{"compound": "antiperovskite Ni3MgC", "method": "r2SCAN+rVV10", "cohesive energy [eV per atom]": 4.95}
{"compound": "K2Mn(SO4)2·2H2O", "space_group": "P-1, #2", "method": "RPBE", "remark": "it relaxed far from the starting structure", "spin moment of Mn [μB]": 4.22}
{"compound": "barium manganese tetrafluoride", "space_group": "Cmc2_1, #36", "method": "rVV10, Reuss's bound, as under hydrostatic pressure", "bulk modulus [GPa]": 50}
{"compound": "zirconium silicon sulfide", "space_group": "P4/nmm, #129", "observed": "volume 16.86 Å³/atom (diffraction)", "method": "GGA-PBE", "volume [Å³ per atom]": 17.1}
{"compound": "pyrochlore Y2Ti2O7", "space_group": "Fd-3m", "observed": "volume 11.70 Å³/atom (293 K, diffraction)", "method": "r²SCAN", "volume [Å³ per atom]": 11.7}
{"compound": "1T-HfTe2", "space_group": "P-3m1", "method": "r²SCAN", "volume [Å³ per atom]": 32.5}
{"compound": "LiI", "space_group": "Fm-3m", "observed": "formation enthalpy -271 kJ/mol, or -1.4 eV/atom (cubic)", "method": "BEEF-vdW", "energy of formation [eV per atom]": -1.22}
{"compound": "red bronze Mo3KO9", "space_group": "C2/m, #12", "method": "r2SCAN+rVV10", "net moment [μB per atom]": 0.00}
{"compound": "NbCsB2O6", "space_group": "Pmn2_1, #31", "observed": "volume 14.58 Å³/atom (diffraction)", "method": "MS2", "volume [Å³ per atom]": 14.8}
{"compound": "chalcopyrite ZnSiAs2", "space_group": "I-42d", "observed": "refractive index 3.1 (experimental value quoted from a compilation)", "method": "B3LYP", "remark": "of the electrons alone, at long wavelengths", "refractive index": 3.25, "birefringence": 0.0299}
{"compound": "strontium bismuth niobium oxide", "space_group": "Cmc2_1, #36", "method": "r2SCAN+D4", "highest phonon at Γ with LO-TO splitting [cm⁻¹]": 892}
{"compound": "chalcopyrite zinc tin diphosphide", "space_group": "I-42d, #122", "method": "GGA-PBEsol", "remark": "without LO-TO splitting", "top optical phonon [cm⁻¹]": 350}
{"compound": "InTi2C MAX phase", "method": "rev-vdW-DF2", "energy of formation [eV per atom]": -0.73}
{"compound": "YAG (yttrium aluminium garnet)", "method": "r²SCAN", "remark": "the highest of several", "LO phonon at Γ [cm⁻¹]": 859}
{"compound": "titanium aluminium carbide 312 MAX phase", "observed": "longitudinal speed of sound 8.88 km/s (polycrystal, ultrasonic pulse-echo), transverse speed of sound 5.44 km/s (312 MAX phase), Debye temperature 758 K (polycrystal, from elastic constants, ultrasonic pulse-echo)", "method": "vdW-DF2", "longitudinal speed of sound [km/s]": 8.51, "transverse speed of sound [km/s]": 5.32, "Debye temperature [K]": 735}
{"compound": "osmium(IV) oxide", "space_group": "P4_2/mnm, #136", "observed": "volume 10.75 Å³/atom (diffraction)", "method": "r²SCAN", "volume [Å³ per atom]": 10.7}
{"compound": "Li2MoO6Te", "space_group": "P2_1/c, #14", "method": "HSE06+D3", "computed band gap [eV]": 4.22}
{"compound": "hcp elemental erbium", "observed": "bulk modulus 44.4 GPa (hexagonal)", "method": "BEEF-vdW", "bulk modulus [GPa]": 47}
{"compound": "CaB6", "space_group": "Pm-3m", "observed": "volume 10.17 Å³/atom (diffraction)", "method": "SCAN", "volume [Å³ per atom]": 10.0}
{"compound": "o-lithium tetrahydridoborate", "method": "r²SCAN", "volume [Å³ per atom]": 8.6}
{"compound": "GaZr2", "space_group": "I4/mcm, #140", "observed": "a = 6.712, c = 5.443 Å (CuAl2 type)", "method": "revPBE+D3", "lattice constant a [Å]": 6.595, "lattice constant c [Å]": 5.365}
{"compound": "rhombohedral neodymium aluminum oxide", "method": "HSEsol", "electronic permittivity": 4.10}
{"compound": "IrHo", "space_group": "Pm-3m, #221", "observed": "formation enthalpy -161 kJ/mol, or -0.836 eV/atom (298 K, high temperature calorimetry)", "method": "PBE+D3", "energy of formation [eV per atom]": -0.84}
{"compound": "theta-Fe4Al13", "space_group": "C2/m", "method": "LDA", "volume [Å³ per atom]": 13.7}
{"compound": "SrSeO4", "space_group": "P21/c", "observed": "b = 7.34 Å (single crystal, single-crystal X-ray diffraction, on the paper's own axes)", "method": "r2SCAN+D4", "lattice constant a [Å]": 6.846, "lattice constant b [Å]": 7.324, "lattice constant c [Å]": 8.637, "cell angle β [degrees]": 127.13}
{"compound": "TbRbSe2", "space_group": "R-3m, #166", "method": "vdW-DF-cx", "energy of formation [eV per atom]": -1.78}
{"compound": "PdMn", "space_group": "Pm-3m, #221", "method": "r2SCAN+D4", "remark": "in its own antiferromagnetic order", "net moment [μB per atom]": 0.00}
{"compound": "Mn5Si3-type Zr5Si3", "space_group": "P63/mcm", "observed": "Debye temperature 434 K (calorimetric, low-temperature specific heat)", "method": "RPBE", "longitudinal speed of sound [km/s]": 6.36, "transverse speed of sound [km/s]": 3.76, "Debye temperature [K]": 459}
{"compound": "rock-salt KBr", "space_group": "Fm-3m", "observed": "KBr (Fm-3m): highest zone-centre phonon 115 cm⁻¹ (film, far-infrared transmission)", "method": "LDA", "remark": "without LO-TO splitting", "top optical phonon [cm⁻¹]": 130}
{"compound": "LaCsP4O12", "space_group": "P2_1, #4", "system": "based on the r2SCAN crystal structure", "method": "LC-ωPBE", "computed band gap [eV]": 12.77}
{"compound": "barium pentatitanate", "space_group": "P2_1/c, #14", "method": "r2SCAN+D4", "lattice constant a [Å]": 7.527, "lattice constant b [Å]": 14.054, "lattice constant c [Å]": 9.913, "cell angle β [degrees]": 130.26}
{"compound": "Ru2Ge3", "space_group": "P-4c2", "method": "BEEF-vdW", "energy of formation [eV per atom]": -0.29}